{"formula": "TaWS2Se2", "sg": "P-6m2", "case": "Bi substituting for Ta, 1 in 4", "xc": "optB88-vdW", "density of states within about 0.4 eV of the Fermi level [states/eV per atom]": 0.291}
{"formula": "triclinic HZn2PO5", "sg": "No. 2", "xc": "DFT (PBEsol)", "volume [Å³ per atom]": 11, "measured": "volume 10.82 Å³/atom (diffraction)"}
{"formula": "BiSb3STeSe4", "sg": "Cm", "xc": "r2SCAN+D3(BJ)", "remark": "doubtful: it includes the strain energy of another functional's geometry", "energy of formation [eV per atom]": -0.3}
{"formula": "chromium silicon telluride", "case": "isolated sheet", "xc": "DFT (r2SCAN)", "lattice constant a [Å]": 6.825, "height between the outermost atoms [Å]": 3.460}
{"formula": "Li8H6O6BrCl", "sg": "Pm", "xc": "PBEsol+D3(BJ)", "remark": "doubtful: it includes the strain energy of another functional's geometry", "energy of mixing from Li4H3O3Br and Li4H3O3Cl in the P21/m structure [meV/atom]": 1.444}
{"formula": "cubic ordered Si0.375Ge0.625", "sg": "No. 215", "xc": "DFT (PBEsol)", "remark": "doubtful", "energy of mixing from Ge and Si in the Fd-3m structure [meV/atom]": 12.77}
{"formula": "CdZn3S4", "sg": "P3m1", "xc": "DFT-LDA", "computed widest gap near the Fermi level [eV]": 1.458, "computed gap between filled and empty levels [eV]": 1.458, "measured": "Cd0.25Zn0.75S (alloy, P63mc): band gap 3.2 eV (film, optical absorption)"}
{"formula": "trigonal intermetallic AgCoNiAl3", "sg": "No. 156", "case": "(11-20) slab, 4.2 Å thick film", "xc": "DFT (r2SCAN)", "work function [eV]": 4.6}